## BaPdNiGa (space group R3m, #160)
DFT-PBEsol results
remark: without LO-TO splitting
highest zone-center phonon: 224 cm-1

## Hf<sub>4</sub>CuZn (space group P4/mcc, #124), Zn<sub>Hf</sub><sup>×</sup> center, 24-atom cell, from the pure elements
BLYP results
remark: doubtful: it includes the strain energy of another functional's geometry
formation energy: 0.09 eV

## HfZrCoNi(1 1 0) surface (space group Amm2, #38), 3.8 Å film
DFT-r2SCAN results
surface energy: 2.03 J/m2

## aluminum chloride, Pb<sub>Al</sub> center in a sheet, 1 in 8
DFT-PBEsol results
ionization potential: 6.70 eV

## YRuIn<sub>5</sub> (space group P4/mmm, #123), Y<sub>i</sub><sup>×</sup> center, 28-atom cell
DFT-PBEsol results
density of states within about 0.4 eV of the Fermi level: 0.412 states/eV per atom

## ZrAuGa, (110)-oriented film, about 13 Å thick
DFT-HSE06 results
work function: 3.98 eV

## ScPb2BiO6 (space group P21/c)
DFT-HSE06 results
calculated widest gap near the Fermi level: 2.314 eV
calculated gap between filled and empty levels: 2.314 eV

## InSiTe<sub>3</sub> (space group P-31m, #162), Sr<sub>In</sub> center, 12.5% Sr
r²SCAN+D3(BJ) results
lattice constant a: 7.101 Å
lattice constant c: 7.299 Å
mean distance from the doped site to its 6 nearest neighbours: 3.239 Å
change in volume per atom: 1.742 %

## Ir<sub>3</sub>Zn (space group P-6m2, #187)
DFT-PBEsol results
lowest optical phonon at the zone centre (negative if imaginary): 73.23 cm⁻¹

## La5As4S (space group Fmmm), Bi substituting for As (site 1 of 2), 1 in 12
DFT-r2SCAN results
density of states within about 0.4 eV of the Fermi level: 0.247 states/eV per atom

## CdGaAsS (space group R3m), (11-20) surface, 4.0 Å film
DFT (LDA) results
ionization potential: 5.88 eV

## ordered YOBr<sub>0.5</sub>I<sub>0.5</sub> (space group P4mm, #99)
r²SCAN+D3(BJ) results
lattice constant a: 3.877 Å
lattice constant c: 8.761 Å

## 2H-niobium disulfide (space group P6<sub>3</sub>/mmc, #194), Sb<sub>Nb</sub> center, 1 in 8
MACE-MPA-0 (machine-learned potential) results
remark: doubtful: it includes the strain energy of another functional's geometry
substitution energy: 3.87 eV

## elpasolite K<sub>2</sub>NaCrF<sub>6</sub>
DFT-PBEsol results
volume: 14.1 Å³/atom
experiment: volume = 14.17 Å³/atom (293 K, diffraction)

## NbW<sub>2</sub>Mo (space group Immm, #71)
MACE-MPA-0 (machine-learned potential) results
formation energy: -0.07 eV/atom

## IrAlO4 (space group Cmmm)
DFT-HSE06 results
remark: doubtful: it includes the strain energy of another functional's geometry
formation energy: -1.59 eV/atom